PET-MAD-S 1.6 (machine-learned potential) gives intermetallic HfRh2Ga [I4/mmm] a mean atomic volume of 15 Å³ per atom.
r2SCAN-L predicts that vanadium(II) sulfide (VS) [P-6m2] has a mean atomic volume of 13 Å³ per atom. Experiment gives VS (P63/mmc) a volume of 14.21 Å³/atom (diffraction).
BEEF-vdW gives the molybdenum germanide Mo2Ge [I4/mmm] a mean atomic volume of 15 Å³ per atom.
PBEsol predicts that CSi4 [C2/m] has a mean atomic volume of 16 Å³ per atom.
HISS predicts that NaLi3Be2TeS3 [Cm] has a mean atomic volume of 18 Å³ per atom.
HSE06 predicts that the tungsten ruthenium silicide WRu3Si4 [R3] has a mean atomic volume of 13 Å³ per atom.
PBEsol gives GaB2Sb3 [P3m1] a mean atomic volume of 21 Å³ per atom.
r2SCAN+rVV10 gives the yttrium zirconium fluoride YZrF6 [Fm-3m] (+0.5% uniaxial strain along [110]) a mean atomic volume of 20 Å³ per atom.
HSE06 gives ordered Cd0.25Zn0.75Se0.25S0.5Te0.25 [Cm] a mean atomic volume of 24 Å³ per atom.
PET-OMAD-S (machine-learned potential) gives ZnHfO3 [R-3] a mean atomic volume of 11 Å³ per atom.
HISS+SOC gives the niobium tungsten titanium carbide NbWTiC3 [P3m1] a mean atomic volume of 13 Å³ per atom.
PBEsol predicts that the beryllium zinc selenide Be3ZnSe4 [P-43m] (+1.5% biaxial strain in the (110) plane) has a mean atomic volume of 19 Å³ per atom.
HSE06 predicts that the silver tantalum selenide AgTaSe3 [Cmcm] has a mean atomic volume of 21 Å³ per atom.
PET-OMAD-S (machine-learned potential) predicts that Pb3HgSTe3 [Pm] has a mean atomic volume of 37 Å³ per atom.
HSE06+D3(BJ) predicts that I8BrCl3 [P1] (-0.75% biaxial strain in the (100) plane) has a mean atomic volume of 38 Å³ per atom.
HSE06 gives the barium silver gallium germanide BaAg2GaGe [I4mm] a mean atomic volume of 24 Å³ per atom.
HSE06 gives the silver bismuth oxide AgBiO2 [C2/m] a mean atomic volume of 19 Å³ per atom.
MACE-MPA-0 (machine-learned potential) gives ordered Mo0.4W0.6C [Amm2] a mean atomic volume of 10 Å³ per atom.
PBEsol predicts that intermetallic CaMgIn2 [Fm-3m] has a mean atomic volume of 25 Å³ per atom.
r2SCAN+rVV10 gives In2Ga3NAs4 [R3m] a mean atomic volume of 22 Å³ per atom.
r2SCAN predicts that L10 MnPd [P4/mmm] (-0.5% biaxial strain in the (001) plane) has a mean atomic volume of 15 Å³ per atom. In the lab, unstrained MnPd (P4/mmm) shows a volume of 14.84 Å³/atom (diffraction).
LDA gives Zn2GaNO2 [Cmc2_1] a mean atomic volume of 11 Å³ per atom.
r2SCAN predicts that the lithium palladium germanide Li4Pd4Ge [I4/mmm] has a mean atomic volume of 14 Å³ per atom.
PBEsol gives ordered Cd0.5Hg0.5Te [P-4m2] (4 + 4 superlattice) a mean atomic volume of 34 Å³ per atom.